Computed values

DFT (r2SCAN) gives MgHf in P4/nmm, tetragonal a shear modulus G of 40 GPa and a Young's modulus (Y) of 99 GPa. DFT (r2SCAN) gives GeSb4Se4 in P-3m1, trigonal an E_form of -0.17 eV atom⁻¹. DFT (r2SCAN) predicts that In4Si2O8(OH)F3 in Pc, monoclinic has a volumetric mass density of 5.29 g/cm3, a decomposition energy (negative if stable) of 42 meV/atom and an atomisation energy per atom of 4.94 eV atom⁻¹. DFT (r2SCAN) predicts that a dilute S solute in Ti2Mo2C3 in C2/m has a C-site substitutional solution enthalpy of S of 0.01 eV, a heat of solution of sulfur on the carbon sublattice at the solubility limit of 2.36 eV and a relaxation volume of S on the C site of 9.6 Å³. DFT (r2SCAN) gives the H interstitial in Ni2GaGe3 in R3m, rhombohedral a binding energy of a single interstitial H atom of -1.00 eV, a ΔV_rel(H_i) of 6.5 Å³ and a Δμ_tot of the cell upon incorporation of a single H atom of 0.00 μ_B. r2SCAN, quasi-harmonic to first order predicts that Zr5Sn3N in P6_3/mcm, hexagonal has a r²SCAN orientation-averaged coefficient of linear thermal expansion at 300 K of 9.5 ppm/°C, a linear thermal expansivity α averaged from 300 K to 1000 K using the r2SCAN meta-GGA of 10.1 ppm/°C, an average Grüneisen parameter at 300 K (r2SCAN) of 1.82 and a constant-volume thermal pressure coefficient at 300 K from the r2SCAN functional of 3.56 MPa/K. In experiments on Nb3B2 (P4/mbm), the density is 8 g/cm³ (X-ray). DFT (r2SCAN) predicts that Nb3B2 in P4/mbm, tetragonal has a volumetric mass density of 7.86 g/cm3, a decomposition energy (negative if stable) of -32 meV/atom, an atomisation energy per atom of 7.05 eV atom⁻¹ and a DOS(EF) of 0.27 per eV per atom. r2SCAN+rVV10 gives CsTaI6 in C2/c, monoclinic a shear modulus G of 8 GPa and a Young's modulus (Y) of 21 GPa. DFT (r2SCAN) gives Sr3Al2O6 in R-3, rhombohedral a volumetric mass density of 4.06 g/cm3, a decomposition energy (negative if stable) of 29 meV/atom and an atomisation energy per atom of 5.88 eV atom⁻¹. derived from HSE06, and from the study of self-trapping (r2SCAN, with the carrier's self-interaction removed), with any spin-orbit correction gives YInO3 in P63cm a calculated bandgap with any SOC correction, minus the depth of the hole polaron level of 2.32 eV. r2SCAN+rVV10 predicts that Ag3AsS4 in Pmn2_1, orthorhombic has a shear modulus G of 13 GPa and a Young's modulus (Y) of 37 GPa. When Ca5Ge3 (I4/mcm) is measured, the density is 3.16 g/cm³ (Cr5B3 type, single crystal, X-ray density). r2SCAN+rVV10 gives Ca5Ge3 in I4/mcm, tetragonal a volumetric mass density of 3.21 g/cm3, a decomposition energy (negative if stable) of 2 meV/atom, an atomisation energy per atom of 3.65 eV atom⁻¹ and a DOS(EF) of 0.25 per eV per atom. DFT (r2SCAN) gives a (100) slab of A15 V3Co (no spin) a surface energy γ of 3.20 J m-2. In experiments on MnF2 (P42/mnm), the bulk modulus is 88.3 GPa (single crystal, Voigt-Reuss-Hill average of measured single-crystal constants). r2SCAN+U gives alpha-PbO2-type MnF2 a bulk modulus of 81 GPa. DFT (r2SCAN) gives Sc3CoIn2 in P4/mmm a largest site-resolved magnetic moment of 1.61 μ_B, a μ0M of 0.04 T, a magnitude of the spin polarisation P at the Fermi energy of 18 % and an energy gain of the FM state over the most stable alternative spin configuration of -12 meV per magnetic atom. DFT (r2SCAN) gives YMgFe4 in F-43m, cubic a shear modulus G of 52 GPa and a Young's modulus (Y) of 132 GPa. DFT (r2SCAN) gives a (11-1) slab of Sr2CaUO6 in P2_1/c, monoclinic a surface energy γ of 1.06 J m-2. DFT (PBEsol) predicts that Co5Al6 in Immm has a V/N of 12.1 Å³ per atom. r2SCAN+rVV10 gives Sr2MnAs2 in Cmc2_1, orthorhombic a bulk modulus of 47 GPa. a hybrid's calculation of manganese's light (HSE06 ΔSCF on r2SCAN+U's structure, scaled to measurement) gives MgSn2O3 in Pnma, orthorhombic an Eem(Mn²⁺) of 1.81 eV. DFT (r2SCAN) gives TiZn2Ge in P4/mmm, tetragonal a V/N of 14.7 Å³ per atom. DFT (r2SCAN) predicts that NiAu3O6 in Cmmm, orthorhombic has a net magnetic moment μ of 0.00 μ_B/atom. DFT (r2SCAN) gives a (010) slab of MgAl2SiN4 in Pmn2_1, orthorhombic (remark: about 0.6 eV less on a face of like energy) an IE (semilocal DFT) of 5.92 eV and an E_vac − E_CBM (semilocal DFT) of 1.01 eV. DFT (r2SCAN) predicts that Ba4Zn in I4/mmm, tetragonal has a calculated VBM–CBM gap of 0.00 eV. DFT (r2SCAN) gives the H interstitial in SmMgPd in P-62m, hexagonal (remark: 4f moments left out) a binding energy of a single interstitial H atom of 0.33 eV, a ΔV_rel(H_i) of 3.7 Å³ and a Δμ_tot of the cell upon incorporation of a single H atom of 0.00 μ_B. r2SCANh gives LuIn7Al24P32 in P-43m, cubic a calculated VBM–CBM gap of 2.48 eV. DFT (r2SCAN) predicts that Sr2CaO3 in Fddd has a V/N of 16.0 Å³ per atom. HSE06 with spin-orbit coupling gives BiInO2 in P6_3/mmc, hexagonal a calculated VBM–CBM gap of 0.00 eV. hybrid DFT (HSE06) gives InSb2Se3 in P-3m1, trigonal (remark: without spin-orbit coupling) a calculated VBM–CBM gap of 0.00 eV. DFT (r2SCAN) predicts that a (103) slab of Ag2AlBS4 in I-4, tetragonal has a surface energy γ of 0.61 J m-2. In experiments on LiInTe2 (chalcopyrite, I-42d), the band gap is 1.46 eV. r2SCAN+rVV10 predicts that chalcopyrite LiInTe2 in I-42d, tetragonal (no spin) has a calculated Eg^dir of 1.93 eV. r2SCAN+D4 predicts that the (010) surface of SiTe in Cmc21 has a VBM depth below vacuum of 4.67 eV.